Calculated properties

With r²SCAN+rVV10, we obtain for Zn2GaTe2Cl3 [Cm] a volume of 28.2 Å³/atom. With r²SCAN+rVV10, we obtain for CuFe₂GaTe₄ [I4̄2m] a magnetic moment of 0.00 μB/atom. Calculations on BeGa₂O₄ [R3̄] (temperature: 300) with Boltzmann equation in PET-MAD, on a structure that the potential relaxed and DFT didn't yield a mean lattice thermal conductivity at 300 K by the Boltzmann equation in a learned potential of 13.20 W/(m K), a lattice thermal conductivity in its best direction at 300 K by the Boltzmann equation in a learned potential of 18.58 W/(m K), a lattice thermal conductivity in its worst direction at 300 K by the Boltzmann equation in a learned potential of 10.52 W/(m K), a ratio of the best direction's lattice thermal conductivity to the worst's at 300 K by the Boltzmann equation in a learned potential of 1.77, a mean lattice thermal conductivity with one isotope of each element at 300 K by the Boltzmann equation in a learned potential of 13.33 W/(m K) and a mean width of the phonons, as a share of their frequency, at 300 K by the Boltzmann equation in a learned potential of 0.8 %. Calculations on PbGeO3 [R-3] with DFT-HSE06 yield a volume of 17.6 Å³/atom. Experiment gives PbGeO3 (P2/c) a volume of 15.95 Å³/atom (diffraction).